DFT results

* MgNiFe4O8 (R3m), applied [11-20]–[0001] shear of +1.12%: GGA-PBE (remark: doubtful) net magnetic moment μ 0.84 μB/atom; vs experimental value: MgNiFe4O8 (alloy, Fd-3m): saturation moment per atom = 0.2132 μB (nanostructure, 5 K, SQUID saturation magnetization)
* Cs2RbGdCl6 (Fm-3m): PBE+U net magnetic moment μ 0.70 μB/atom
* MnFe3 (P4/mmm): GGA-PBE net magnetic moment μ 1.86 μB/atom
* Sr2TiRuO6 (I4/m), +2.4% biaxial strain in the (001) plane: HSE net magnetic moment μ 0.20 μB/atom
* Mn2Te3 (R-3): AM05 net magnetic moment μ 0.00 μB/atom
* MgMnSe2 (P-4m2), external pressure of 1 GPa: PBE+U net magnetic moment μ 0.00 μB/atom
* NbNi9Zn2 (P4/mmm): GGA-PBE net magnetic moment μ 0.14 μB/atom
* GdEuP6 (C2/m): PBE+U net magnetic moment μ 1.76 μB/atom
* Mn2PtO6 (P4_2/mnm): PBE+U net magnetic moment μ 0.67 μB/atom
* Pb2TiMoO6 (Fm-3m): GGA-PBE (remark: doubtful) net magnetic moment μ 0.07 μB/atom
* Co7PtPd6 (P4/mmm), external pressure of 16 GPa: GGA-PBE net magnetic moment μ 1.07 μB/atom
* CuCrHfSe4 (P2/m), uniaxial [001] strain of +2%: GGA-PBEsol net magnetic moment μ 0.42 μB/atom